Computed values

* Hf2Sn3Ta2O12 (R3m): r2SCAN+rVV10 calculated band gap Eg 2.61 eV
* RbMn4AsTe3 (No. 38): DFT-HSE06 calculated band gap Eg 2.10 eV
* zircon (ZrSiO4): DFT-HSE06 calculated band gap Eg 6.49 eV; vs lab value: band gap 6.5 eV (body-centred tetragonal, approximate experimental value)
* BaZnBiSb (No. 63), without spin polarization: DFT-r2SCAN calculated band gap Eg 0.00 eV
* NaMgN (No. 194): DFT-r2SCAN calculated band gap Eg 0.65 eV
* BYF (BaY2F8) (No. 12): DD-r2SCANH with spin-orbit coupling calculated band gap Eg 12.48 eV
* RbAlCl4 (No. 62): DFT-r2SCAN calculated band gap Eg 6.14 eV
* LiMnFeF6 (No. 146): DFT-HSE06 calculated band gap Eg 3.23 eV
* S2O3Cl4 (P-1): r2SCAN+D4 calculated band gap Eg 2.95 eV
* beta-zirconium nitride chloride: DD-r2SCANH with spin-orbit coupling calculated band gap Eg 3.29 eV; vs lab value: band gap 2.5 eV
* chalcopyrite LiGaTe2 (I-42d): an optimally tuned hybrid with spin-orbit coupling calculated band gap Eg 2.70 eV; vs lab value: band gap 2.31 eV (chalcopyrite)
* Tl3HgNbO5 (No. 8): r2SCAN+rVV10 calculated band gap Eg 0.88 eV
* Bi2O2(SO4) (No. 15): DFT (LDA) calculated band gap Eg 2.85 eV
* CeHfO4 (No. 115): DFT-HSE06 calculated band gap Eg 3.71 eV
* TlCu2TaS4 (No. 40): DFT-HSE06 calculated band gap Eg 2.75 eV
* Co2ZnGa4Ge (C2/m): DFT-r2SCAN calculated band gap Eg 0.00 eV
* SrLaInO4 (C2/m): DFT-r2SCAN calculated band gap Eg 3.42 eV
* Cs4Sb2O5 (Cm): r2SCAN+rVV10 calculated band gap Eg 3.08 eV
* Cs4CuCl5 (Amm2): DFT-HSE06 calculated band gap Eg 4.50 eV
* LuYCl6 (No. 146): DD-r2SCANH with spin-orbit coupling calculated band gap Eg 8.44 eV
* RbAuSe2 (No. 71): r2SCAN+rVV10 calculated band gap Eg 0.23 eV
* NaLuHgF6 (P3): PBE0 calculated band gap Eg 6.07 eV
* KCu2NbS4 (No. 28): DFT-r2SCAN calculated band gap Eg 1.98 eV
* GaAl3N4 (Pmn21): an optimally tuned hybrid with spin-orbit coupling calculated band gap Eg 5.70 eV; vs lab value: GaAl3N4 (alloy, P63mc): band gap 5.2 eV (film, doped, 295 K, photoluminescence)
* KC8 (Fddd): r2SCAN+rVV10 calculated band gap Eg 0.00 eV; vs lab value: band gap 0 eV (a metal, no gap)
* LiMgF3 (Imm2): DFT-r2SCAN calculated band gap Eg 8.04 eV
* Na2Mo5O4N5 (No. 123): DFT-PBE calculated band gap Eg 0.00 eV
* Cs2FeInF6 (No. 225): r2SCAN+U calculated band gap Eg 1.96 eV
* K2PdH4 (No. 123): r2SCANh calculated band gap Eg 2.66 eV
* TlLu(SO4)2 (No. 164): DFT-HSE06 calculated band gap Eg 6.73 eV
* Li5GeN3 (No. 44): DFT-HSE06 calculated band gap Eg 3.06 eV
* LiV4C4 (No. 87): DFT-r2SCAN calculated band gap Eg 0.00 eV